Calculated properties

[DFT-LDA] SiGeO4 [P63mc] (remark: doubtful: it includes the strain energy of another functional's geometry): formation energy = -2.42 eV per atom
[GGA-PBE] LuSc2N3 [Immm], +2.4% uniaxial strain along [001]: lattice constant a = 3.244 Å, lattice constant b = 4.590 Å, lattice constant c = 10.00 Å, density = 6.844 g/cm³, mean distance to the nearest neighbour = 2.282 Å, shortest distance from N to its first shell of neighbours = 2.276 Å
[GGA-PBE] KLaTiNbO6 [F-43m], +0.8% uniaxial strain along [111]: density of states within about 0.2 eV of the Fermi level = 0.199 states/eV per atom
[GGA-PBEsol] CsHgSb [P63/mmc]: formation energy = -0.40 eV per atom
[GGA-PBE] Pb6HgZnSe8 [P2/m], -2.4% biaxial strain in the (001) plane: longest distance from Hg to its first shell of neighbours = 2.563 Å, strain normal to the (001) plane = 1.472 %
[GGA-PBE] FeCo3 [P4/mmm]: density of states within about 0.2 eV of the Fermi level = 1.062 states/eV per atom, mean Fermi velocity = 3.101 10⁵ m/s, spin polarisation near the Fermi level = -67.16 %, largest spin moment on one atom = 2.592 μB
[GGA-PBE] B3 HfN, +1.2% biaxial strain in the (001) plane: volume = 14.8 Å³ per atom [experiment: unstrained HfN (Fm-3m): volume 11.53 Å³/atom (diffraction)]
[MACE-MPA-0 (machine-learned potential)] MnNiZn2 [P4/mmm]: volume = 12.8 Å³ per atom